Computed values

Task: estimate the DFT (PBE) result for TaSiC2 (P6_3mc) (P3m1 atomic arrangement with 50% mixed pairs).
Answer: cell volume per atom 12.5 Å³ per atom

In experiments on LaTiO3 (Pm-3m) at ambient pressure, the volume is 12.05 Å³/atom (diffraction).
Q: What does r2SCAN meta-GGA give for LaTiO3 (R-3c) (at 2 gigapascals)?
A: The cell volume per atom is 12.1 Å³ per atom.

Q: What does SevenNet-l3i5 (machine-learned potential) give for PtGeNi2Si4 (P2/m)?
A: The cell volume per atom is 14.6 Å³ per atom.

Q: What does DFT (PBE) give for Sn2Al (I4/mmm) (-1.5% uniaxial strain along [110])?
A: The cell volume per atom is 24.6 Å³ per atom.

Task: estimate the GFN1-xTB (tight binding) result for ordered Ge0.125Si0.875 (Pm) (uniaxial strain ∥ [001]: +1.2%).
Answer: cell volume per atom 22.4 Å³ per atom

Experimentally, LaH2 (Fm-3m) has a volume of 15.00 Å³/atom (diffraction).
Q: What does PET-OMAD-S (machine-learned potential) give for fluorite-type LaH2 (Fm-3m)?
A: The cell volume per atom is 14.6 Å³ per atom.

Task: estimate the rVV10 result for WZr3S2Se6 (P3m1).
Answer: cell volume per atom 24.0 Å³ per atom

Task: estimate the DFT (PBEsol) result for Ge6S5Se (Amm2) (at 1 gigapascals).
Answer: cell volume per atom 19.1 Å³ per atom

Task: estimate the MACE-MPA-0 (machine-learned potential) result for MnFe2Ni9 (Cmmm) (+1.6% biaxial strain in the (001) plane).
Answer: cell volume per atom 11.4 Å³ per atom

Experiment gives unstrained CuCl (P63mc) a volume of 21.25 Å³/atom (diffraction).
Task: estimate the GFN1-xTB (tight binding) result for wurtzite CuCl (P6_3mc) (+2% (0001) biaxial strain).
Answer: cell volume per atom 21.3 Å³ per atom

Task: estimate the PET-MAD-S 1.6 (machine-learned potential) result for W3GeSi5 (Fmm2).
Answer: cell volume per atom 13.6 Å³ per atom

In experiments on EuO (Fm-3m), the volume is 17.01 Å³/atom (diffraction).
Q: What does DFT (PBEsol) give for EuO (R3m) (remark: not the ground state)?
A: The cell volume per atom is 19.5 Å³ per atom.

Task: estimate the PBE+D3(BJ) result for Bi2Sb2Se3Te3 (C2/m).
Answer: cell volume per atom 30.5 Å³ per atom

Q: What does rigid-ion Morse (force field) give for GeSi2O6 (C222) (at 3 gigapascals)?
A: The cell volume per atom is 14.6 Å³ per atom.

In the lab, unstrained InN (P63mc) shows a volume of 15.39 Å³/atom (diffraction).
Task: estimate the DFT-LDA result for wurtzite InN (P6_3mc) (+0.8% (0001) biaxial strain).
Answer: cell volume per atom 15.1 Å³ per atom

Experimentally, unstrained WSi2 (I4/mmm) has a volume of 13.48 Å³/atom (diffraction).
Task: estimate the DFT (PBE) result for C11b WSi2 (-3.6% (001) biaxial strain).
Answer: cell volume per atom 12.9 Å³ per atom

Task: estimate the DFT (PBEsol) result for ZrTiSi2 (P21/m) (-3% biaxial strain in the (100) plane).
Answer: cell volume per atom 15.3 Å³ per atom

Experiment gives HfN (Fm-3m) a volume of 11.53 Å³/atom (diffraction).
Q: What does DFT (PBE) give for rock-salt HfN?
A: The cell volume per atom is 11.6 Å³ per atom.

Experiment gives Ag3Sb (Pmm2) at ambient pressure a volume of 18.93 Å³/atom (diffraction).
Q: What does PW91 give for Ag3Sb (Pm-3m) (at 15 GPa)?
A: The cell volume per atom is 17.6 Å³ per atom.

Q: What does DFT (PBEsol) give for CuAu-ordered In0.5Ga0.5P?
A: The cell volume per atom is 22.6 Å³ per atom.

Q: What does DFT (PBE) give for W2TiVO8 (Immm) (remark: not the ground state)?
A: The cell volume per atom is 10.9 Å³ per atom.

Task: estimate the DFT (PBEsol) result for ordered Ba0.5Ca0.5F2 (R-3m) (+0.75% (11-20) biaxial strain).
Answer: cell volume per atom 16.5 Å³ per atom

Q: What does PET-OMAD-S+D3(BJ) (machine-learned potential) give for GaAlP2 (P-4m2)?
A: The cell volume per atom is 19.8 Å³ per atom.

Q: What does DFT (PBEsol) give for K2PdPbO4 (I-4m2)?
A: The cell volume per atom is 14.8 Å³ per atom.

Task: estimate the PET-OMat-S (machine-learned potential) result for Zr3CN (R-3).
Answer: cell volume per atom 15.0 Å³ per atom

Q: What does SevenNet-0 (machine-learned potential) give for TaSbO5 (Cmcm)?
A: The cell volume per atom is 19.0 Å³ per atom.

Task: estimate the r2SCAN meta-GGA result for TiGe (P6_3/mmc) (starting from the NiAs-type structure).
Answer: cell volume per atom 17.9 Å³ per atom

Task: estimate the PET-OMat-S (machine-learned potential) result for Sr2TiSnO6 (P4/m).
Answer: cell volume per atom 13.0 Å³ per atom

When Cu2ZnSnS4 (I-4) is measured, the volume is 20.02 Å³/atom (293 K, diffraction).
Q: What does DFT (PBE) give for Cu2ZnSnS4 (I-4)?
A: The cell volume per atom is 20.5 Å³ per atom.

Task: estimate the MACE-MPA-0 (machine-learned potential) result for Cd2SnCuO4 (P4mm) (remark: doubtful: it relaxed to a cell whose proportions differ from the given one's by over 8%).
Answer: cell volume per atom 13.9 Å³ per atom

Q: What does DFT (PBEsol) give for Sc2TaNbO8 (I-4) (-2% (001) biaxial strain)?
A: The cell volume per atom is 10.4 Å³ per atom.

Q: What does DFT (PBEsol) give for WRuIrCo (Pmmm) (uniaxial strain ∥ [100]: -1.5%)?
A: The cell volume per atom is 13.2 Å³ per atom.